thallium chloride (TlCl) (Fm-3m) | PBE | a 6.511 Å | mass per unit volume 5.771 g/cm^3 | average distance from each atom to its closest neighbor 3.255 Å; vs observed: density = 6.37 g/cm³ (NaCl structure); TlCl (Fm-3m): a = 6.3 Å (film)
Al2TaNbO8 (Pnc2), -0.75% biaxial strain in the (100) plane | r2SCAN | a 4.791 Å | b lattice parameter 4.443 Å | c lattice constant 11.21 Å | mass per unit volume 6.345 g/cm^3 | average distance from each atom to its closest neighbor 1.883 Å | shortest Al–neighbor distance in the first coordination shell 1.874 Å
HgZn3S4 (P-4m2), +1.2% biaxial strain in the (001) plane | PBEsol | a 3.903 Å | c lattice constant 10.91 Å | mass per unit volume 5.245 g/cm^3 | average distance from each atom to its closest neighbor 2.358 Å | shortest S–neighbor distance in the first coordination shell 2.330 Å | first-shell S bond distance (max.) 2.526 Å
Co2NiSi6 (I4/mmm) | PBEsol | a 3.764 Å | c lattice constant 15.99 Å | mass per unit volume 5.058 g/cm^3 | average distance from each atom to its closest neighbor 2.293 Å
magnesium mercury zinc oxide (Mg2HgZnO4) (P4mm) | PBE | a 2.989 Å | c lattice constant 10.60 Å | mass per unit volume 6.640 g/cm^3 | average distance from each atom to its closest neighbor 2.070 Å | shortest Mg–neighbor distance in the first coordination shell 2.009 Å | first-shell Mg bond distance (max.) 2.145 Å
LaYBr3Cl3 (P-6) | PBE | a 7.856 Å | c lattice constant 4.205 Å | mass per unit volume 4.240 g/cm^3 | average distance from each atom to its closest neighbor 2.940 Å | shortest La–neighbor distance in the first coordination shell 3.049 Å | first-shell La bond distance (max.) 3.111 Å
CoNi2GeSi2 (Pm), +3% biaxial strain in the (001) plane | PBEsol | a 4.870 Å | b lattice parameter 3.299 Å | c lattice constant 8.879 Å | mass per unit volume 7.104 g/cm^3 | average distance from each atom to its closest neighbor 2.351 Å | shortest Ge–neighbor distance in the first coordination shell 2.389 Å
V-Fe-Al compound V13Fe8Al9 (R3m) | PBE | a 8.209 Å | c lattice constant 20.07 Å
indium aluminum arsenide (In6AlAs7) (Cm), -0.8% uniaxial strain along [100] | r2SCAN | a 18.47 Å | b lattice parameter 4.287 Å | c lattice constant 10.47 Å | mass per unit volume 5.347 g/cm^3 | average distance from each atom to its closest neighbor 2.587 Å | shortest In–neighbor distance in the first coordination shell 2.627 Å
rubidium carbide (RbC8) (P6/mmm), -1% biaxial strain in the (0001) plane | PBEsol | a 4.909 Å | c lattice constant 5.626 Å | mass per unit volume 2.568 g/cm^3 | average distance from each atom to its closest neighbor 1.609 Å | shortest Rb–neighbor distance in the first coordination shell 3.150 Å | first-shell Rb bond distance (max.) 3.150 Å
Ge2Si5C5 (Cm), at 16 GPa | r2SCAN (remark: doubtful: the cells may differ in a second way, such as a distortion that only some of them made, so their differences needn't come from the stated change) | a 17.50 Å | b lattice parameter 2.577 Å | c lattice constant 6.319 Å | mass per unit volume 4.087 g/cm^3 | shortest Si–neighbor distance in the first coordination shell 1.784 Å | first-shell Si bond distance (max.) 2.577 Å
HfGeZr2O8 (P1), -1.5% uniaxial strain along [100] | PBE | a 4.998 Å | b lattice parameter 5.128 Å | c lattice constant 5.422 Å | mass per unit volume 6.777 g/cm^3 | average distance from each atom to its closest neighbor 1.961 Å | shortest Ge–neighbor distance in the first coordination shell 1.825 Å